Within OFR2, a free-standing 2D crystal of Co2AsTe2 (2L, parallel orientation, Te eclipsing Te) is found to have a computed electronic band gap of 0.00 eV.

Within hybrid DFT (HSE06), Al2Ni in Fm-3m, #225 is found to have a formation energy per atom of -0.49 eV atom⁻¹.

Within BEEF-vdW, V2GaInO8 in P2, #3 (1/1 superlattice) is found to have a m_e* of 1.72 m_0.

Ir2YLaAs2 in Pmm2, #25 (2/2 superlattice) was studied in MS0, where its atomic volume equals 20.9 Å³/atom.

Within DFT-PBEsol, MoSi in Pnma is found to have an atomic volume of 14.8 Å³/atom.

Ti2GaZn3 in R-3m was studied in DFT (r2SCAN), where its atomic volume equals 14.9 Å³/atom.

Within PET-OMat-S (machine-learned potential), GaIr in Pnma, #62 is found to have an atomic volume of 15.3 Å³/atom. Experiment gives GaIr (Pm-3m) a volume of 13.55 Å³/atom (diffraction).

AgGaS2 in P-4m2 was studied in hybrid DFT (HSE06), where its G_VRH equals 23.96 GPa, its Hill-averaged Young's modulus equals 64.07 GPa, its c11 equals 110.8 GPa, its c12 equals 28.39 GPa, its c13 equals 53.61 GPa and its c33 equals 97.68 GPa. In the lab, AgGaS2 (I-42d) shows a shear modulus of 19 GPa and a Young's modulus of 52 GPa.

Within DFT-PBEsol, WCo5 in Cmmm (remark: doubtful) is found to have a max. atomic spin moment m_s of 0.987 μB.

A free-standing 2D crystal of HfSSe (bilayer, 0° twist, Se atop S) was studied in PBE0@PBE, where its computed direct band gap equals 3.264 eV.

Within DFT (LDA), FeMn in Pm-3m, #221 (remark: doubtful: it includes the strain energy of another functional's geometry) is found to have a formation energy per atom of 0.10 eV atom⁻¹.

Within DFT-PBEsol, Ir6FeCr in Pmma, #51 (2/2 superlattice) (remark: not the ground state) is found to have a computed electronic band gap of 0.00 eV.

Within PBEsol+U, VGd2AsO8 in Pmma, #51 (2/2 superlattice) (remark: doubtful) is found to have a m_h* (harmonic average over directions) of 1.621 m_0.

Within DFT (r2SCAN), ZrTiTaVN2 in Pmm2 (1 + 1 superlattice) is found to have a mean interatomic distance between zirconium and its 5 nearest neighbouring atoms of 2.253 angstrom.

Co3PtZr2Si4 in P-4m2, #115 was studied in DFT (LDA), where its N(E) within ~0.4 eV of E_F equals 0.518 states/eV per atom.

A sheet of GaAlSeS (two layers, turned 180°, Se over S) was studied in r²SCAN+D3(BJ) (remark: doubtful), where its ionization potential equals 5.13 eV.